Task: estimate the DFT-r2SCAN result for the As4Ga4SZn(11-20) surface (R3m, No. 160).
Answer: ionization energy 5.28 eV

Task: estimate the DFT-r2SCAN result for LaOsSi3 (I4mm).
Answer: hyperbolic window width ΔE 0.00 eV, metric chroma (C*) 5, perceptual lightness L* 79, a* (CIE 1976 L*a*b*) -1, CIELAB b* 4 and minimum plasma energy over polarizations 3.64 eV

Q: What does DFT-r2SCAN give for the Ca2Ge2Pb(110) surface (P4/mbm, No. 127)?
A: The surface formation energy is 0.64 J/m^2.

Q: What does DFT-r2SCAN give for kyawthuite (BiSbO4) (C2/c)?
A: The r2SCAN Boltzmann-transport lattice thermal conductivity κl along the best-conducting direction at room temperature is 10.74 W m-1 K-1.

Q: What does r²SCAN+U with independent particles and HSE06's gap give for Cu5V2O10 (P21/c) (gap: HSE06, wavelength: 589, thickness: 30)?
A: The polarization anisotropy of the absorption onset is 0.20 eV, the abs. coeff. (589 nm) is 0.00 per μm, the photovoltaic efficiency limit for an absorber thickness of 30 nm is 1.42 %, the ε∞ (IPA) is 4.98 and the Abbe coefficient is 12.1.

Task: estimate the r²SCAN+rVV10 result for the Cd2MgTe3(100) surface (Imm2, No. 44).
Answer: surface formation energy 0.41 J/m^2

Q: What does Boltzmann equation in the hybrid HSE06, with As's mass set to 121.8 give for AsInMg2N4 (Pmn21, No. 31) (temperature: 300, grain: 20, mass of: As, mass: 121.8)?
A: The orientationally averaged lattice thermal conductivity κ_lat with boundary scattering in 20 nm grains and a modified mass for one element (HSE06-BTE, T = 300 K) is 5.80 W m-1 K-1.

Q: What does Meep, on r²SCAN with the gap of HSE06 give for Pr2MgFeO6 (C2/m)?
A: The wire-grid PER at 193 nm is 17.9 dB and the wire-grid transmission for the passed polarisation at 193 nm is 40 %.

Task: estimate the rev-vdW-DF2 result for Ga2S5Sr2 (P-3m1, No. 164).
Answer: V/N 24.7 Å^3/atom
In the lab, Ga2S5Sr2 (Pbca) shows a volume of 23.40 Å³/atom (diffraction).

Task: estimate the DFT-r2SCAN result for NO2Zr5 (C2/c, No. 15).
Answer: D_calc 6.94 g/cm3, energy relative to the most stable decomposition products 51 meV atom⁻¹, cohesion energy 6.80 eV atom⁻¹ and Fermi-level density of states 0.43 per eV per atom

Q: What does at 0 K, r²SCAN give for Ba3NaO21Ta3Ti5 (Cmc21, No. 36)?
A: The largest component of the clamped Pockels tensor is 4.29 pm/V, the maximum clamped EO figure of merit n³r/εr (εr in the field direction) is 0.64 pm/V and the clamped Pockels figure of merit n³r maximised over direction is 49.2 pm/V.

Task: estimate the DFT-r2SCAN result for B4Co4GdY (P4/mmm, No. 123).
Answer: D_calc 7.34 g/cm3, energy relative to the most stable decomposition products 0 meV atom⁻¹, cohesion energy 5.69 eV atom⁻¹ and Fermi-level density of states 0.30 per eV per atom

Q: What does DFT-HSE06 give for β-boric oxide?
A: The maximum directional lattice thermal conductivity κ_lat at room temperature (BTE with HSE06 force constants) is 128.08 W m-1 K-1.

Q: What does r²SCAN+U give for monoclinic lithium metavanadate (C2/c, No. 15)?
A: The formation energy from the elements is -2.41 eV atom⁻¹.

Q: What does r²SCAN+U give for Mg2NiO8Ta2 (C2/c, No. 15)?
A: The D_calc is 6.96 g/cm3 and the energy relative to the most stable decomposition products is 28 meV atom⁻¹.

Task: estimate the DFT-r2SCAN result for Nb3GaSi (Cmmm).
Answer: electrical resistivity of a square nanowire 8 nm wide at room temperature (r2SCAN, with any SOC correction) 55.4 μΩ·cm, electron transport relaxation time τtr at room temperature (Drude model, r2SCAN, incl. any SOC correction) 15.4 fs, ρph(77 K) from Ziman's formula (r2SCAN, with any SOC correction) 4.54 μΩ·cm, Drude plasma frequency from r2SCAN, SOC-corrected where applicable 3.00 eV, temperature coefficient of the phonon-limited resistivity at room temperature (r2SCAN, with any spin-orbit correction) 0.378 % per K and ratio of the largest to the smallest principal resistivity 1.23

Task: estimate the DFT-r2SCAN result for NTi3Zn (P4/mbm, No. 127).
Answer: net magnetization 0.00 μB per atom

Task: estimate the DFT-r2SCAN result for palmierite-type strontium orthophosphate.
Answer: shear modulus of elasticity 49 GPa and modulus of elasticity 127 GPa

Task: estimate the DFT-PBEsol result for the half-Heusler BiCuMg(331) surface (F-43m, No. 216).
Answer: surface formation energy 0.79 J/m^2

Task: estimate the DFT-r2SCAN result for Pd4Si2Sr (P42/mnm, No. 136).
Answer: formation energy from the elements -0.71 eV atom⁻¹

Q: What does r²SCAN+rVV10 give for thulium tantalate (TmTaO4) (P2/c, No. 13)?
A: The D_calc is 9.79 g/cm3 and the energy relative to the most stable decomposition products is -75 meV atom⁻¹.

Task: estimate the HSE06, on the structure from r²SCAN+U, of the electrons alone, at long wavelengths result for pyrophanite (manganese(II) titanate).
Answer: index of refraction 2.248 and refractive index anisotropy (Δn) 0.175
In the lab, MnTiO3 (R-3) shows a refractive index of 2.48 (at 589 nm, in the basal plane) and a size of the birefringence of 0.27 (pyrophanite, at 589 nm).

Task: estimate the DFT-r2SCAN result for Al3Ge2O14SbSr3 (P321, No. 150).
Answer: high-frequency dielectric constant 3.06, lowest optical phonon frequency at Γ 62 cm^-1 and highest zone-centre vibrational frequency including the LO shift 886 cm^-1

Q: What does DFT-r2SCAN give for the (110) surface of RuSn (P213)?
A: The surface formation energy is 1.50 J/m^2.